{"compound": "Fe₉Al₂Pt", "space_group": "P3̄m1, no. 164", "method": "GGA-PBEsol", "polycrystalline shear wave velocity [km s⁻¹]": 2.513, "θ_D from the mean sound velocity [K]": 369.4}
{"compound": "CaCu₄Sb₁₂", "space_group": "Im3̄, no. 204", "method": "GGA-PBEsol", "remark": "without LO-TO splitting", "highest Γ-point phonon frequency [cm-1]": 182}
{"compound": "Zn2HgP6F6", "space_group": "C2/m", "method": "rVV10", "remark": "without LO-TO splitting", "highest Γ-point phonon frequency [cm-1]": 516}
{"compound": "ZnO", "system": "ε_biax = +2.4% in the (101̄0) plane", "method": "Tersoff (force field)", "volume per atom [Å³ per atom]": 12, "measured": "unstrained ZnO (P63mc): volume = 11.90 Å³/atom (293 K, diffraction)"}
{"compound": "SiBr4", "space_group": "C2/c", "method": "rev-vdW-DF2", "remark": "doubtful", "direction-averaged hole mass m_h (harmonic mean) [m0]": 2.478}
{"compound": "C12H8AgN5Te3", "space_group": "C2", "method": "r2SCAN+D3(BJ)", "conduction-band effective mass [m0]": 2.30}
{"compound": "B₂PAs", "space_group": "I4̄2d, no. 122", "system": "uniaxial strain ε = -0.8% along [001]", "method": "TASK", "direction-averaged hole mass m_h (harmonic mean) [m0]": 0.220}
{"compound": "NbNi₂", "space_group": "Fd3̄m, no. 227", "system": "ε_biax = +1.6% in the (001) plane", "method": "WC", "DOS near E_F (about ±0.2 eV) [states/eV per atom]": 1.694}
{"compound": "ScAgZn6", "space_group": "P4/mmm", "method": "HSE", "remark": "doubtful: it includes the strain energy of another functional's geometry", "formation enthalpy [eV/atom]": -0.1}
{"compound": "W6Cu7", "space_group": "R-3m", "system": "+1% uniaxial strain along [1-100]", "method": "GGA-PBEsol", "volume per atom [Å³ per atom]": 13}
{"compound": "PtAg₃Cu₄", "space_group": "Pmm2, no. 25", "method": "GGA-PBEsol", "DOS near E_F (about ±0.2 eV) [states/eV per atom]": 0.250}
{"compound": "KCu4S3", "space_group": "P4/mmm", "method": "LDA", "DOS near E_F (about ±0.2 eV) [states/eV per atom]": 0.482}